DFT results

Within rev-vdW-DF2, a sheet of monoclinic GeP [C2/m] (1 layer) is found to have an electron affinity χ of 4.2 eV.
Within GGA-PBEsol, the (010) surface of Sn2STe [Cm] (8.5 Å film) is found to have an electron affinity χ of 3.9 eV.
Experimentally, ZnSe (cubic, F-43m) has an electron affinity of 4.09 eV. Within HSE06@PBE, 2H-zinc selenide (10-10) (3.5 Å thin film) is found to have an electron affinity χ of 3.1 eV.
As measured, the (110) surface of GaAs (F-43m) has an electron affinity of 4.07 eV (single crystal, (110) face, photoelectric threshold minus gap). The (110) surface of zinc-blende GaAs [F-43m] (8.0 Å film) was studied in r²SCAN, where its electron affinity χ equals 3.9 eV.
Within r2SCAN+rVV10, a freestanding sheet of Bi<sub>4</sub>Sb<sub>2</sub>Te<sub>9</sub> is found to have an electron affinity χ of 4.4 eV.
Within GGA-PBEsol, the (11-20) surface of Al5P2As3 [R3m] (5.9 Å film) is found to have an electron affinity χ of 5.2 eV.
In the lab, InSe (layered, R3m) shows an electron affinity of 4.45 eV (few layers). A freestanding sheet of indium monoselenide [R3m] (3-layer) was studied in PBE+D3(BJ), where its electron affinity χ equals 4.6 eV.
The (100) surface of Li2ScInO4 [I-4m2] (4.2 Å film) was studied in r²SCAN, where its electron affinity χ equals 2.5 eV.